| Crystal | Symmetry | Case | Method | Result | measured |
|---|---|---|---|---|---|
| TiBr2F2 | I4/mmm | - | the Bethe-Salpeter equation (on r2SCAN's bands) | binding energy of the lowest singlet exciton by the Bethe-Salpeter equation 0.901 eV; height of the lowest singlet exciton above the lowest triplet 5.2 meV | - |
| SnWO4 | P21/c | gap: G0W0 | the Bethe-Salpeter equation (on r2SCAN's bands) | binding energy of the lowest singlet exciton by the Bethe-Salpeter equation 0.395 eV; separation of the first bright exciton from the lowest singlet 0.000 meV; separation of the lowest singlet from the first that isn't dark 0.000 meV; total oscillator strength of the first bright exciton 0.14 per nm³; best-polarised oscillator strength of the first bright exciton 0.4 per nm³; height of the lowest singlet exciton above the lowest triplet 104.2 meV | - |
| CsLi2TlCl4 | P-4m2 | - | the Bethe-Salpeter equation (on r2SCAN's bands) | binding energy of the lowest singlet exciton by the Bethe-Salpeter equation 0.919 eV; height of the first bright exciton above the lowest singlet 0.000 meV; total oscillator strength of the first bright exciton 3.81 per nm³; height of the lowest singlet exciton above the lowest triplet 365.7 meV | - |
| Na3PO3S | R3c | gap: G0W0 | the Bethe-Salpeter equation (on r2SCAN's bands) | binding energy of the lowest singlet exciton by the Bethe-Salpeter equation 1.045 eV; height of the first bright exciton above the lowest singlet 407 meV; separation of the lowest singlet from the first that isn't dark 104 meV; total oscillator strength of the first bright exciton 2.42 per nm³; best-polarised oscillator strength of the first bright exciton 3.6 per nm³; height of the lowest singlet exciton above the lowest triplet 663.1 meV | - |
| Ag2CrO4 | Fddd | - | the Bethe-Salpeter equation (on r2SCAN's bands) | binding energy of the lowest singlet exciton by the Bethe-Salpeter equation 0.194 eV; height of the first bright exciton above the lowest singlet 0.000 meV; separation of the lowest singlet from the first that isn't dark 0.000 meV; total oscillator strength of the first bright exciton 0.30 per nm³; best-polarised oscillator strength of the first bright exciton 0.9 per nm³; height of the lowest singlet exciton above the lowest triplet 16.5 meV | - |
| Cs2Zr2O5 | C2/m | gap: G0W0 | the Bethe-Salpeter equation (on r2SCAN's bands) | binding energy of the lowest singlet exciton by the Bethe-Salpeter equation 1.180 eV; separation of the lowest singlet from the first that isn't dark 0.000 meV; height of the lowest singlet exciton above the lowest triplet 60.4 meV | - |
| BNH2 | Amm2 | - | the Bethe-Salpeter equation (on r2SCAN's bands) | binding energy of the lowest singlet exciton by the Bethe-Salpeter equation 1.637 eV; height of the first bright exciton above the lowest singlet 0.000 meV; total oscillator strength of the first bright exciton 9.53 per nm³; best-polarised oscillator strength of the first bright exciton 28.6 per nm³; height of the lowest singlet exciton above the lowest triplet 214.3 meV | - |
| NH4NO3 | Cmm2 | - | the Bethe-Salpeter equation (on r2SCAN's bands) | binding energy of the lowest singlet exciton by the Bethe-Salpeter equation 4.182 eV; height of the first bright exciton above the lowest singlet 2795 meV; separation of the lowest singlet from the first that isn't dark 2735 meV; total oscillator strength of the first bright exciton 3.92 per nm³; best-polarised oscillator strength of the first bright exciton 11.8 per nm³; height of the lowest singlet exciton above the lowest triplet 427.7 meV | - |
| CsGaSe2-mC16 | - | - | the Bethe-Salpeter equation (on r2SCAN's bands) | binding energy of the lowest singlet exciton by the Bethe-Salpeter equation 0.948 eV; height of the first bright exciton above the lowest singlet 717 meV; separation of the lowest singlet from the first that isn't dark 0.000 meV; height of the lowest singlet exciton above the lowest triplet 183.0 meV | - |
| KLuBeS3 | Cmcm | - | the Bethe-Salpeter equation (on r2SCAN's bands) | binding energy of the lowest singlet exciton by the Bethe-Salpeter equation 0.493 eV; height of the first bright exciton above the lowest singlet 0.000 meV; separation of the lowest singlet from the first that isn't dark 0.000 meV; total oscillator strength of the first bright exciton 0.75 per nm³; best-polarised oscillator strength of the first bright exciton 2.2 per nm³; height of the lowest singlet exciton above the lowest triplet 87.2 meV | - |
| LiIn2SbO6 | Pmn21 | - | the Bethe-Salpeter equation (on r2SCAN's bands) | binding energy of the lowest singlet exciton by the Bethe-Salpeter equation 0.275 eV; separation of the lowest singlet from the first that isn't dark 0.000 meV; height of the lowest singlet exciton above the lowest triplet 25.8 meV | - |
| SbF3 | Pnma | - | the Bethe-Salpeter equation (on r2SCAN's bands) | binding energy of the lowest singlet exciton by the Bethe-Salpeter equation 1.142 eV; height of the first bright exciton above the lowest singlet 225 meV; total oscillator strength of the first bright exciton 9.86 per nm³; best-polarised oscillator strength of the first bright exciton 29.6 per nm³; height of the lowest singlet exciton above the lowest triplet 1162.1 meV | - |
| AlAsO4 | P3121 | gap: G0W0 | the Bethe-Salpeter equation (on r2SCAN's bands) | binding energy of the lowest singlet exciton by the Bethe-Salpeter equation 1.379 eV; height of the first bright exciton above the lowest singlet 473 meV; separation of the lowest singlet from the first that isn't dark 32 meV; total oscillator strength of the first bright exciton 0.46 per nm³; best-polarised oscillator strength of the first bright exciton 1.4 per nm³; height of the lowest singlet exciton above the lowest triplet 434.2 meV | - |
| Sb2OF4 | Imm2 | - | the Bethe-Salpeter equation (on r2SCAN's bands) | binding energy of the lowest singlet exciton by the Bethe-Salpeter equation 1.586 eV; height of the first bright exciton above the lowest singlet 0.000 meV; total oscillator strength of the first bright exciton 0.17 per nm³; best-polarised oscillator strength of the first bright exciton 0.5 per nm³; height of the lowest singlet exciton above the lowest triplet 1276.9 meV | - |
| Ga2SnGeO2(BO3)2 | P21/m | gap: G0W0 | the Bethe-Salpeter equation (on r2SCAN's bands) | binding energy of the lowest singlet exciton by the Bethe-Salpeter equation 0.831 eV; height of the first bright exciton above the lowest singlet 0.000 meV; separation of the lowest singlet from the first that isn't dark 0.000 meV; total oscillator strength of the first bright exciton 2.23 per nm³; best-polarised oscillator strength of the first bright exciton 6.7 per nm³; height of the lowest singlet exciton above the lowest triplet 568.2 meV | - |
| SrSiHF7 | P1 | gap: G0W0 | the Bethe-Salpeter equation (on r2SCAN's bands) | binding energy of the lowest singlet exciton by the Bethe-Salpeter equation 1.765 eV; height of the first bright exciton above the lowest singlet 489 meV; separation of the lowest singlet from the first that isn't dark 229 meV; total oscillator strength of the first bright exciton 0.32 per nm³; best-polarised oscillator strength of the first bright exciton 1.0 per nm³ | - |
| K2GeSi3O9 | P63/m | gap: G0W0 | the Bethe-Salpeter equation (on r2SCAN's bands) | binding energy of the lowest singlet exciton by the Bethe-Salpeter equation 0.973 eV; height of the first bright exciton above the lowest singlet 303 meV; separation of the lowest singlet from the first that isn't dark 303 meV; total oscillator strength of the first bright exciton 0.29 per nm³; best-polarised oscillator strength of the first bright exciton 0.9 per nm³; height of the lowest singlet exciton above the lowest triplet 233.8 meV | - |
| Al2SnO4 | Ama2 | - | the Bethe-Salpeter equation (on r2SCAN's bands) | binding energy of the lowest singlet exciton by the Bethe-Salpeter equation 0.691 eV; height of the first bright exciton above the lowest singlet 0.000 meV; separation of the lowest singlet from the first that isn't dark 0.000 meV; total oscillator strength of the first bright exciton 3.00 per nm³; best-polarised oscillator strength of the first bright exciton 9.0 per nm³; height of the lowest singlet exciton above the lowest triplet 928.5 meV | - |
| KSbS2 | C2/c | - | the Bethe-Salpeter equation (on r2SCAN's bands) | binding energy of the lowest singlet exciton by the Bethe-Salpeter equation 0.319 eV; separation of the lowest singlet from the first that isn't dark 143 meV | - |
| ZrSnF6 | Fm-3m | - | the Bethe-Salpeter equation (on r2SCAN's bands) | binding energy of the lowest singlet exciton by the Bethe-Salpeter equation 1.294 eV; height of the first bright exciton above the lowest singlet 0.000 meV; total oscillator strength of the first bright exciton 3.31 per nm³; best-polarised oscillator strength of the first bright exciton 3.3 per nm³; height of the lowest singlet exciton above the lowest triplet 1223.6 meV | - |
| Li3PO2S2 | P21/c | gap: G0W0 | the Bethe-Salpeter equation (on r2SCAN's bands) | binding energy of the lowest singlet exciton by the Bethe-Salpeter equation 1.160 eV; height of the first bright exciton above the lowest singlet 40 meV; separation of the lowest singlet from the first that isn't dark 25 meV; total oscillator strength of the first bright exciton 0.16 per nm³; best-polarised oscillator strength of the first bright exciton 0.5 per nm³; height of the lowest singlet exciton above the lowest triplet 533.4 meV | - |
| rhombohedral CuScO2 | - | - | the Bethe-Salpeter equation (on r2SCAN's bands) | binding energy of the lowest singlet exciton by the Bethe-Salpeter equation 0.280 eV; height of the first bright exciton above the lowest singlet 0.000 meV; separation of the lowest singlet from the first that isn't dark 0.000 meV; total oscillator strength of the first bright exciton 3.68 per nm³; best-polarised oscillator strength of the first bright exciton 5.5 per nm³ | exciton binding = 0.38 eV (the top of a reported range from 0.3 eV) |
| RbMoO3F | Cm | gap: HSE06 | the Bethe-Salpeter equation (on r2SCAN's bands) | binding energy of the lowest singlet exciton by the Bethe-Salpeter equation 1.777 eV; height of the first bright exciton above the lowest singlet 723 meV; total oscillator strength of the first bright exciton 0.29 per nm³; best-polarised oscillator strength of the first bright exciton 0.9 per nm³; height of the lowest singlet exciton above the lowest triplet 294.1 meV | - |
| demicheleite-(Cl) (BiSCl) | Pnma | - | the Bethe-Salpeter equation (on r2SCAN's bands) | binding energy of the lowest singlet exciton by the Bethe-Salpeter equation 0.200 eV; height of the lowest singlet exciton above the lowest triplet 38.8 meV | - |